{"formula": "SnF4", "sg": "I41/amd", "xc": "r2SCAN+rVV10", "ΔHf [eV atom⁻¹]": -2.68, "expt.": "SnF4 (I4/mmm): formation enthalpy -1188 kJ/mol (298.15 K)"}
{"formula": "K3Au3As2", "sg": "P-3m1", "xc": "r2SCAN+rVV10", "ΔHf [eV atom⁻¹]": -0.45}
{"formula": "Sr2CaTeO6", "sg": "I4/m", "xc": "r2SCAN meta-GGA", "ΔHf [eV atom⁻¹]": -2.61}
{"formula": "Ni7CuSb2", "sg": "C2/m", "xc": "r2SCAN meta-GGA", "ΔHf [eV atom⁻¹]": -0.04}
{"formula": "Pb2BiF7", "sg": "Cm", "xc": "r2SCAN meta-GGA", "ΔHf [eV atom⁻¹]": -2.56}
{"formula": "WIr2", "sg": "Cm", "xc": "DFT-LDA", "ΔHf [eV atom⁻¹]": -0.33}
{"formula": "NbO2I", "sg": "P2_1/m", "xc": "r2SCAN+D4", "ΔHf [eV atom⁻¹]": -2.24}
{"formula": "TiTe2", "sg": "P6_3mc", "xc": "r2SCAN+D4", "ΔHf [eV atom⁻¹]": -0.83, "expt.": "TiTe2 (P-3m1): formation enthalpy -50.9 kcal/mol"}
{"formula": "Rb2LiYF6", "sg": "Fm-3m", "xc": "r2SCAN meta-GGA", "ΔHf [eV atom⁻¹]": -3.60}
{"formula": "Pd3Pb", "sg": "Pm-3m", "xc": "r2SCAN meta-GGA", "ΔHf [eV atom⁻¹]": -0.32, "expt.": "formation enthalpy -118.4 kJ/mol (high-temperature direct synthesis calorimetry)"}
{"formula": "Na3TaBr2F6", "sg": "P-1", "xc": "r2SCAN+rVV10", "ΔHf [eV atom⁻¹]": -2.88}
{"formula": "K2TiTeO6", "sg": "R3", "xc": "r2SCAN meta-GGA", "ΔHf [eV atom⁻¹]": -2.12}
{"formula": "KI", "sg": "P6_3/mmc", "xc": "r2SCAN+rVV10", "ΔHf [eV atom⁻¹]": -1.66, "expt.": "KI (Fm-3m): formation enthalpy -327.65 kJ/mol (298 K)"}
{"formula": "Ca2TiS4", "sg": "Cmm2", "xc": "r2SCAN meta-GGA", "ΔHf [eV atom⁻¹]": -2.00}
{"formula": "cubic Laves phase MgCu2", "xc": "DFT (PBE)", "ΔHf [eV atom⁻¹]": -0.15, "expt.": "formation enthalpy -35 kJ/mol, or -0.12 eV per atom (by solution calorimetry in liquid aluminium)"}
{"formula": "TiFeCo", "sg": "Imma", "xc": "r2SCAN meta-GGA", "ΔHf [eV atom⁻¹]": -0.23}